First-principles data

zinc blende AlN with Lu on 8.33% of the cation sites, stress-free, one quasi-random Al44Lu4N48 cell by LDA (remark: the same calculation in HSE06 missed its lab check) → calculated band gap (counting any defect levels) 3.04 eV
tetragonal (P42/nmc) Hf0.5Zr0.5O2 with Ge on 6.25% of the cation sites, clamped to the polar phase's (001) plane at +1% biaxial strain, in its own lowest orientation, one quasi-random Hf15Zr15Ge2O64 cell by LDA (remark: not checked against measurements; the tetragonal cell is distorted, and is tetragonal only on average) → calculated band gap (counting any defect levels) 4.23 eV
Ti-substituted Pca2₁ ZrO2, 6.25% of cation sites, (111) film at +1% biaxial strain, one quasi-random Zr30Ti2O64 cell by HSE06 on r2SCAN+rVV10 geometries (remark: not checked against measurements) → calculated band gap (counting any defect levels) 4.70 eV
wurtzite Al0.67Sc0.33N with Ca on 8.33% of the cation sites and Hf on 8.33% of the cation sites, stress-free, one quasi-random Al24Sc16Hf4Ca4N48 cell by HSE06 (remark: this method missed its lab check) → calculated band gap (counting any defect levels) 3.31 eV
orthorhombic lanthanum scandium oxide by HSE06 on r2SCAN+rVV10 geometries → calculated band gap 5.87 eV [experiment: band gap = 6.0 eV (onset of optical conductivity)]
(111)-oriented SrTiO3/CaTiO3 perovskite superlattice, 2 and 2 cation planes in turn, stress-free, space group P1 by DD-PBE0 on r2SCAN+rVV10 geometries (remark: not checked against measurements) → calculated band gap 3.66 eV
8-formula-unit SrTiO3 perovskite supercell with 4 Ba substituted for Sr, one quasi-random cell, (001) film at -2% biaxial strain, space group P42mc by HSE06 on r2SCAN+rVV10 geometries (remark: not checked against measurements; for one orientation of the dopants) → calculated band gap 3.43 eV
Gd-doped polar orthorhombic Hf0.5Zr0.5O2 (Pca2₁) with Gd on 6.25% of cation sites and charge-compensating vacancies on 1.56% of O sites, (001) film at +1% biaxial strain, one quasi-random Hf15Zr15Gd2O63 cell, lowest unconstrained path found for polarization reversal in 32 formula units by HSE06 on r2SCAN+rVV10 geometries (remark: the saddle is unconfirmed; 4f levels left out) → calculated band gap (at the transition state) 5.11 eV